First-principles data

GGA-PBE gives IrAgGa6 (P-6m2, No. 187) a density of states within about 0.2 eV of the Fermi energy of 0.395 states/eV per atom.
GGA-PBEsol gives yttrium orthoaluminate (YAlO3) (R32, No. 155) (-3% uniaxial strain along [0001], other dimensions held) (remark: without LO-TO splitting) a maximum zone-center phonon frequency (no LO-TO splitting) of 721 cm^-1.
DFT-LDA gives NbPCl (P-6m2, No. 187) a density of states within about 0.2 eV of the Fermi energy of 0.486 states/eV per atom.
GGA-PBE predicts that palladium ditelluride (PdTe2) (Pbca, No. 61) (at 1 GPa) has an average volume per atom of 25.3 Å3/atom. Experiment gives PdTe2 (P-3m1) at ambient pressure a volume of 23.90 Å³/atom (113 K, diffraction).
AM05 gives ordered K0.5Li0.5Te (P63/mmc, No. 194) (at 6 GPa) a lowest q = 0 optical phonon frequency ν_opt (minus sign if imaginary) of -29.85 cm^-1.
GGA-PBE gives Ba2AuGaCl8 (P4mm, No. 99) (remark: doubtful: it includes the strain energy of another functional's geometry) a formation energy from the elements of -1.54 eV atom⁻¹.
GGA-PBEsol gives a two-dimensional (2D) nanosheet of GeBi2Te4 an average in-plane Young's modulus of the sheet of 81.24 N/m and a mh* (harmonic average over directions) of 0.567 mₑ.
PBEsol+D3 predicts that magnesium sulfide (MgS) (P63mc, No. 186) (-1% uniaxial strain along [1-100]) has an energy difference ΔE with respect to the unstrained lattice of 0.358 meV per atom and a uniaxial stress σ (positive in tension) of -0.499 GPa.
r2SCAN meta-GGA predicts that C15 CaPd2 (remark: without LO-TO splitting) has a maximum zone-center phonon frequency (no LO-TO splitting) of 250 cm^-1.
WC predicts that Au2PdInSn4 (P2/m, No. 10) (+0.75% biaxial strain in the (001) plane) has a density of states within about 0.2 eV of the Fermi energy of 0.430 states/eV per atom.
WC gives WHfO4 (Cmmm, No. 65) (+2.4% biaxial strain in the (001) plane) a density of states within about 0.2 eV of the Fermi energy of 0.701 states/eV per atom.
GGA-PBE predicts that Mg2SO4 (P2/c, No. 13) has a crystallographic density Dx of 2.128 g/cm^3, an average nearest-neighbor distance of 1.667 Å, a lattice parameter a of 5.950 Å, a b lattice parameter of 4.548 Å, a unit-cell edge length c of 8.360 Å and a cell angle beta (conventional cell) of 93.48 deg.
GGA-PBEsol predicts that ordered Ga2P0.5Sb0.5Bi (I-42m, No. 121) (at 0.5 GPa) has an average volume per atom of 27.3 Å3/atom.
DFT-LDA predicts that InGa4P5 (R3m) has a mh* (harmonic average over directions) of 0.251 mₑ.
HSE06 hybrid DFT predicts that greenockite (cadmium sulphide) (+1.5% biaxial strain in the (0001) plane, other dimensions held) has a computed bandgap of 2.07 eV. Experimentally, unstrained CdS (P63mc) has a band gap of 2.5 eV (298 K).
GGA-PBE gives Sb2GaP3 (P3m1, No. 156) (on the lattice of In2GaP3) a density of states within about 0.2 eV of the Fermi energy of 0.486 states/eV per atom.
GGA-PBE gives Ti2Ni2GeSi3 (Pm) (+1% uniaxial strain along [100]) a lattice parameter a of 5.970 Å, a b lattice parameter of 2.891 Å, a unit-cell edge length c of 6.558 Å, a crystallographic density Dx of 5.429 g/cm^3, an average nearest-neighbor distance of 2.423 Å and a d_min(Ni–first shell) of 2.303 Å.
PET-OMat-S (machine-learned potential) predicts that a two-dimensional (2D) nanosheet of ordered GaSe0.5S0.5 (+1% biaxial strain in its plane) has a lowest q = 0 optical phonon frequency ν_opt (minus sign if imaginary) of 58.62 cm^-1.
PET-OMat-S (machine-learned potential) gives FeZn13 (C2/m) an average volume per atom of 14.7 Å3/atom. Experimentally, it has a volume of 14.66 Å³/atom (293 K, diffraction).
DFT-LDA gives La2GaAlO6 (C2/m) a d_min(Al–first shell) of 1.884 Å and a first-shell Al bond distance (max.) of 1.885 Å.
GGA-PBEsol gives Mg4CuO5 (I4/mmm) (+2% biaxial strain in the (001) plane) a density of states within about 0.2 eV of the Fermi energy of 0.319 states/eV per atom, an energy difference ΔE with respect to the unstrained lattice of 6.263 meV per atom and an average in-plane stress (tensile positive) of 5.431 GPa.
LAK gives Cs4P3Cl3 (Cm) (remark: doubtful: it includes the strain energy of another functional's geometry) a formation energy from the elements of -1.30 eV atom⁻¹.
r2SCAN meta-GGA predicts that Cu5NiSn2 (Pmm2, No. 25) (+2.4% uniaxial strain along [001], other dimensions held) has a density of states within about 0.2 eV of the Fermi energy of 0.332 states/eV per atom and a uniaxial stress σ (positive in tension) of 3.716 GPa.
LDA (VWN) gives yttrium tantalate (YTaO4) (P-4m2, No. 115) a mh* (harmonic average over directions) of 1.327 mₑ.